Simulation summary

crystal; space group; system; method; remark; atomic volume [Å3/atom]; lab value
CrTi₄N₅; R3̄m, No. 166; at a pressure of 6 GPa; DFT-PBE; -; 9; -
TiTaNbC3; I4mm; -; RPBE; -; 11; -
ZnCd₂N₂; I4/mmm, No. 139; -; DFT-PBEsol; -; 14; -
Cd3ZnSe4; P-43m; -; PET-MAD-S 1.6 (machine-learned potential); -; 27; -
NbTaLi₂O₆; R3, No. 146; at a pressure of 8 GPa; DFT-PBE; -; 10; -
SnMg₂SiO₆; R3, No. 146; -; DFT-PBE; -; 10; -
AuAgBr₂; P3m1, No. 156; at a pressure of 0.5 GPa; PET-MAD-S 1.6+D3(BJ) (machine-learned potential); -; 26; -
CdS; P63mc; -; PET-MAD-S 1.6 (machine-learned potential); -; 25; CdS (F-43m): volume = 24.81 Å³/atom (diffraction)
Pt4AgCuIn2; P4/mmm; -1.5% uniaxial strain along [110]; DFT (LDA); -; 15; -
Ge2Sb4SeTe7; Cm; -1.6% uniaxial strain along [010]; rVV10; -; 32; -
PbCdI4; P3m1; +1.2% biaxial strain in the (0001) plane; PET-OMAD-S+D3(BJ) (machine-learned potential); -; 35; -
ZrTiO₄ (zirconium titanate); I4̄m2, No. 119; +2% (001) biaxial strain; DFT (LDA); -; 13; -
LuAlO3; C2/m; at 4 GPa; PET-OMat-S+D3(BJ) (machine-learned potential); -; 11; -
CdSnO₃ (cadmium metastannate); R32, No. 155; -1.5% (0001) biaxial strain; DFT-r2SCAN; -; 13; -
PbLi; Fdd2, No. 43; -; PET-MAD-S 1.6 (machine-learned potential); -; 24; PbLi (R-3m): volume = 22.21 Å³/atom (diffraction)
AlIn₂Sb₃; C222₁, No. 20; -; DFT-r2SCAN; -; 33; -
Co₂Mg₉Ca; P6/mmm, No. 191; [11̄00] axis strained uniaxially by -1.6%; DFT-PBE; -; 22; -
SiTi; Fm3̄m, No. 225; -1.5% (001) biaxial strain; PET-MAD-S 1.6 (machine-learned potential); -; 16; -
PbAgAu₄La₂; R3̄m, No. 166; -; DFT-PBE; -; 24; -
Al₃GaS₄; I4̄2m, No. 121; at a pressure of 5 GPa; DFT-r2SCAN; -; 19; -
Cd₃MgSe₄; Amm2, No. 38; -; DFT-PBE; -; 29; -
GaAlP2; P3m1; -; DFT-PBEsol; -; 20; -
NbTaLiNaO₆; R3, No. 146; [11̄00] axis strained uniaxially by +0.5%; DFT-PBE; -; 12; -
CuSrO₂; Cmcm, No. 63; -; PET-OMAD-S (machine-learned potential); -; 14; -
AlCo₂Ti; P4/mmm, No. 123; [001] axis strained uniaxially by -1.5%; EAM (force field); doubtful: it relaxed to a cell whose proportions differ from the given one's by over 8%; 14; -
GeBi₂Te₄; I4̄m2, No. 119; -; optB88-vdW; -; 35; GeBi2Te4 (R-3m): volume = 29.61 Å³/atom (diffraction)
wurtzite InAs; P63mc; -; DFT (LDA); -; 27; InAs (F-43m): volume = 27.79 Å³/atom (diffraction)
HfWO4; Cmmm; -0.5% biaxial strain in the (001) plane; DFT-r2SCAN; -; 12; -
WTaS₃Se; P3m1, No. 156; +2% (0001) biaxial strain; PBE+D3(BJ); -; 19; -
BeBr₂ (beryllium dibromide); Ibam, No. 72; -; PBE+D3(BJ); -; 27; volume = 26.77 Å³/atom (diffraction)
CrMoLi₄O₈; Amm2, No. 38; -; MACE-MPA-0 (machine-learned potential); -; 12; -
AlCu; Pm3̄m, No. 221; -; SevenNet-0 (machine-learned potential); -; 13; AlCu (C2/m): volume = 14.03 Å³/atom (diffraction)